Simulation summary

Q: What does r2SCAN meta-GGA give for Zr4CuAl (I422)?
A: The volume is 19.9 Å³/atom.

Q: What does r2SCAN meta-GGA give for YZrN2 (R-3m)?
A: The volume is 13.2 Å³/atom.

Task: estimate the r2SCAN meta-GGA result for TbDy2Ru (Pnma).
Answer: volume 26.4 Å³/atom

Q: What does r2SCAN meta-GGA give for ScPdGe (P-62m)?
A: The volume is 17.1 Å³/atom.

Task: estimate the r2SCAN meta-GGA result for Ga11S16 (P-4m2).
Answer: volume 19.3 Å³/atom

Q: What does r2SCAN meta-GGA give for Fe3Rh (P4/mmm)?
A: The volume is 12.6 Å³/atom.

Task: estimate the r²SCAN+U result for aluminum molybdate (Pbcn).
Answer: volume 15.2 Å³/atom

When CaTe (Fm-3m) is measured, the volume is 31.93 Å³/atom (diffraction).
Task: estimate the r²SCAN+rVV10 result for calcium telluride (I-4m2).
Answer: volume 37.3 Å³/atom

Experimentally, MgSn(BO3)2 (R-3) has a volume of 9.55 Å³/atom (diffraction).
Q: What does HSE06+D3 give for dolomite-type MgSn(BO3)2?
A: The volume is 9.4 Å³/atom.

Q: What does HSE06 hybrid DFT give for TlY2CuS4 (Cmcm)?
A: The volume is 23.1 Å³/atom.

Q: What does r2SCAN meta-GGA give for Sc4Se3S2 (C2/m)?
A: The volume is 21.5 Å³/atom.

Task: estimate the r2SCAN meta-GGA result for LiHf3Si3 (C2/m).
Answer: volume 16.3 Å³/atom

Task: estimate the DFT (PBEsol) result for Pd3Pt2 (I4/mmm).
Answer: volume 14.7 Å³/atom

Task: estimate the r²SCAN+D4 result for AlGeSe3 (R-3).
Answer: volume 23.3 Å³/atom

Q: What does r2SCAN meta-GGA give for TlTeI3 (P1)?
A: The volume is 44.0 Å³/atom.

Task: estimate the r2SCAN meta-GGA result for La2OS2 (P21/c).
Answer: volume 22.8 Å³/atom